Simulation summary

| formula | space group | case | method | remark | result | measured |
|---|---|---|---|---|---|---|
| Pt<sub>3</sub>Al<sub>5</sub> | C2/m | - | EAM (force field) | doubtful: it relaxed to a cell whose proportions differ from the given one's by over 8% | Hill shear modulus 48.56 GPa; modulus of elasticity (Hill average) 132.3 GPa; ν<sub>VRH</sub> 0.362; v<sub>L</sub> (polycrystal) 4.801 km s⁻¹; transverse wave speed c<sub>T</sub> in a polycrystalline solid 2.231 km s⁻¹; Debye temperature from elastic constants 301.2 K | - |
| Hf<sub>2</sub>Ir<sub>2</sub>Co<sub>2</sub>InPb | P-4m2 | - | PET-OMat-S (machine-learned potential) | - | Hill shear modulus 61.17 GPa; modulus of elasticity (Hill average) 162.6 GPa; elastic stiffness constant C<sub>11</sub> 253.3 GPa; elastic stiffness constant C<sub>12</sub> 91.29 GPa; elastic stiffness constant C<sub>13</sub> 130.9 GPa; elastic stiffness constant C<sub>33</sub> 211.9 GPa | - |
| ScMoFe | Imma | - | r²SCAN | - | density of electronic states g(E) within roughly 0.2 eV on either side of the Fermi level 0.705 states/eV per atom; spin polarisation in the vicinity of the Fermi level 8.73 %; maximum local spin moment 1.796 μ_B | - |
| SbB<sub>3</sub>P<sub>3</sub>As | Cm | - | HSEsol | - | calculated bandgap energy 0.0 eV | - |
| C<sub>5</sub>H<sub>5</sub>Br<sub>5</sub> | P2<sub>1</sub>/c | under 4 GPa | PBEsol0 | - | calculated bandgap energy 5.4 eV | - |
| Sc6C | P-31m | - | HSE12s | - | calculated bandgap energy 0.0 eV | - |
| TiPt2S2Se4 | P-3m1 | +2% biaxial strain in the (0001) plane | r2SCAN+D3(BJ) | - | unit-cell parameter a 3.702 Å; lattice parameter c 15.95 Å; ρ 7.174 g/cm3; avg. NN distance r<sub>NN</sub> 2.501 Å; shortest Pt nearest-neighbour distance 2.502 Å; maximum first-shell Pt–neighbour separation r<sub>max</sub> 2.511 Å | - |
| PtPd<sub>6</sub>Au | P4/mmm | - | PET-OMat-S (machine-learned potential) | - | elastic stiffness constant C<sub>44</sub> 61.73 GPa; ν<sub>VRH</sub> 0.401 | - |
| YHfTaO<sub>6</sub> | P-31c | - | PBE0 | - | calculated bandgap energy 6.6 eV | - |
| Pt<sub>6</sub>ZnSb | P4/mmm | biaxially strained by +2.4% in the (001) plane, cell otherwise fixed | r²SCAN | - | avg. NN distance r<sub>NN</sub> 2.809 Å; shortest Zn nearest-neighbour distance 2.788 Å; maximum first-shell Zn–neighbour separation r<sub>max</sub> 2.873 Å | - |
| AgSbSe | Pnma | -1.6% [001] uniaxial strain | B3LYP | doubtful: the run may have ended in a false, metastable or unconverged electronic or spin state | calculated E<sub>g</sub>^dir 0.263 eV | - |
| paramontroseite VO2 | Pnma | -1% uniaxial strain along [001] | PBEsol | - | volume 10 Å3/atom | unstrained VO2 (Pnma): volume 11.21 Å³/atom (diffraction) |
| Ti<sub>2</sub>TaMoCo<sub>12</sub> | Fmm2 | - | PBEsol+DMFT | - | largest lasting magnetic moment of any d shell in the paramagnetic regime 0.332 μ_B; maximum instantaneous local moment of a d shell 1.766 μ_B; quasiparticle mass enhancement 1.552 | - |
| Ba2Ca2ZnCu | Amm2 | - | r²SCAN | - | E<sub>form</sub> -0.1 eV/atom | - |
| RbCaSbBr6 | P-31c | - | r²SCAN | - | volume 39 Å3/atom | - |
| SrMnSn<sub>3</sub> | Pm-3m | - | HSE06 | not the ground state | calculated bandgap energy 0.0 eV | - |
| ZrNbO<sub>4</sub> | R-3m | - | optB86b-vdW | - | density of electronic states g(E) within roughly 0.2 eV on either side of the Fermi level 1.033 states/eV per atom | - |
| Sc2S2Te | Immm | +3% biaxial strain in the (001) plane, other dimensions held | PBEsol | - | average electron effective mass 0.63 mₑ | - |
| GaSbAl<sub>4</sub>N<sub>2</sub>P<sub>4</sub> | Cm | - | HSE06 | - | mean bond length between the Sb site and its 4 nearest neighbours 2.527 Å | - |
| Mn<sub>2</sub>PtPdNi<sub>2</sub> | P4/mmm | under 2 GPa | PBEsol | - | calculated bandgap energy 0.0 eV | - |
| W<sub>2</sub>Co<sub>2</sub>NiRh | C2 | (001) plane strained biaxially by -0.8% | PBEsol | - | calculated bandgap energy 0.0 eV | - |
| SiO2 | I41/amd | - | RPA@r2SCAN | - | E<sub>form</sub> -2.9 eV/atom | SiO2 (cristobalite): formation enthalpy -909.5 kJ/mol (298 K) |
| MnFeCo<sub>3</sub>PtNi<sub>2</sub> | P2/m | (001) plane strained biaxially by +2.4% | r²SCAN | - | density of electronic states g(E) within roughly 0.2 eV on either side of the Fermi level 0.624 states/eV per atom; spin polarisation in the vicinity of the Fermi level -53.48 %; maximum local spin moment 3.479 μ_B | - |
| LiCuBi<sub>2</sub>Se<sub>4</sub> | P2/m | - | r²SCAN | - | calculated E<sub>g</sub>^dir 0.920 eV | - |
| KBrCl<sub>6</sub> | C2/m | - | PBEsol | doubtful: it relaxed to a cell whose proportions differ from the given one's by over 8% | volume 30 Å3/atom | - |
| LiGeN | Pnma | - | PBEsol | - | volume 25 Å3/atom | - |
| Co3AgCu3 | Imm2 | - | PET-OMat-S (machine-learned potential) | - | bulk modulus B<sub>0</sub> 145 GPa | - |
| Ti<sub>5</sub>Mo<sub>3</sub> | P4/mmm | -0.75% [001] uniaxial strain | r²SCAN | - | mean ε<sub>trans</sub> 0.266 % | - |
| Zr3Bi2Sb | Cmcm | - | HSE06 | - | volume 24 Å3/atom | - |
| FeIr<sub>8</sub> | I4/mmm | (001) plane strained biaxially by +3% | r²SCAN | doubtful: the average over energy may be far from the value at the Fermi level itself, and can even change the other way | density of electronic states g(E) within roughly 0.2 eV on either side of the Fermi level 0.923 states/eV per atom | - |
| C3H5N5 | P21/c | at 1 GPa | rVV10 | - | volume 8 Å3/atom | C3H5N5 (P21/c) at ambient pressure: volume 9.31 Å³/atom (295 K, diffraction) |
| PdAu | R-3m | - | AM05 | - | E<sub>form</sub> -0.1 eV/atom | - |